BiRb$_{2}$KF$_{6}$ (R3) by r2SCAN -> mean high-frequency relative permittivity 2.113, zero-frequency electronic refractive index (directional average) 1.454, double refraction (n$_{e}$ − n$_{o}$) -0.014
Mg$_{3}$Cd$_{3}$S$_{5}$Te (P3m1) by SCAN+rVV10 -> V/N 25.0 Å³ per atom
Ag$_{4}$Cu$_{4}$Ge (I4/mmm) by SevenNet-0 (machine-learned potential) -> heat of formation 0.10 eV/atom
TaVMoRu (P4mm), +1.5% biaxial strain in the (100) plane, other dimensions held by r²SCAN+SOC -> density of electronic states g(E) within roughly 0.2 eV on either side of the Fermi level 0.386 states/eV per atom, mean Fermi speed 3.712 10⁵ m/s, strain-induced change in total energy 12.43 meV/atom, average of the two in-plane principal stresses (tension taken as positive) 8.479 GPa
CdPbS2 (R3m) by PBEsol (remark: without LO-TO splitting) -> ω$_{max}$(Γ) 287 cm^-1
IrTaHf$_{2}$O$_{8}$ (Cmm2) by r2SCAN -> calculated direct gap E$_{g}$,dir 1.328 eV
Hf2CuGa (Amm2) by PBEsol -> heat of formation -0.34 eV/atom
Al$_{5}$In$_{3}$P$_{6}$As$_{2}$ (R3m) by HSE06 -> conduction-band effective mass 0.35 mₑ
zirconium germanate (Cmmm), ε$_{biax}$ = +0.8% in the (010) plane by r2SCAN -> V/N 11.3 Å³ per atom [lab value: unstrained ZrGeO4 (I41/a): volume = 10.41 Å³/atom (diffraction)]
KNaMg2Si4O10F2 (C2/m), -1.5% uniaxial strain along [100] by HSEsol -> calculated band gap 7.19 eV
CrVMoTaC$_{2}$ (P4mm), uniaxially strained by +2% along [110], zero transverse strain by HSE06 -> calculated band gap 0.00 eV
3R-NbSe2 (R3m), -1.5% uniaxial strain along [11-20] by HSE12s -> density of electronic states g(E) within roughly 0.2 eV on either side of the Fermi level 0.757 states/eV per atom, mean Fermi speed 2.810 10⁵ m/s
Ba2HFCl2 (P-4m2) by PBEsol -> heat of formation -2.50 eV/atom
AgRh$_{3}$ (Cmmm) by HSE06 (remark: doubtful: it includes the strain energy of another functional's geometry) -> heat of formation 0.27 eV/atom
VCdMgO$_{4}$ (Cm) by PET-OMat-S (machine-learned potential) -> lowest zone-center optical phonon frequency (negative if imaginary) 88.78 cm^-1
PNO (Cc), ε$_{biax}$ = +2% in the (001) plane by PBEsol -> V/N 13.1 Å³ per atom
Nb2TiMo (F-43m) by MS-PBEl -> V/N 16.8 Å³ per atom
ordered BaSe$_{0.75}$Te$_{0.25}$ (I4/mmm), uniaxially strained by +1% along [110], zero transverse strain by PBE0 -> calculated band gap 3.32 eV
Pb3Sn2SeTe4 (R-3m), +1.6% biaxial strain in the (11-20) plane by HSE06 -> V/N 33.2 Å³ per atom
Si$_{3}$CSn$_{2}$ (Imm2), +1.5% equibiaxial strain in (100), other strain components zero by rVV10 -> density of electronic states g(E) within roughly 0.2 eV on either side of the Fermi level 0.168 states/eV per atom
CoBaS$_{2}$O$_{8}$ (C2/m) by HISS (remark: doubtful) -> directionally averaged hole effective mass (harmonic mean) 4.213 mₑ
IGZO (R3m) by r²SCAN+D3(BJ) -> calculated band gap 1.72 eV [lab value: InGaZnO4 (phase not stated): band gap = 3.4 eV]
PbZr$_{2}$Ba$_{3}$O$_{9}$ (P-3m1), -2.25% equibiaxial strain in (0001), other strain components zero by MACE-MPA-0 (machine-learned potential) -> strain-induced change in total energy 16.36 meV/atom, average of the two in-plane principal stresses (tension taken as positive) -7.798 GPa
Pb5HgSe3Te3 (P3m1) by revTPSS (remark: doubtful: it includes the strain energy of another functional's geometry) -> heat of formation -0.37 eV/atom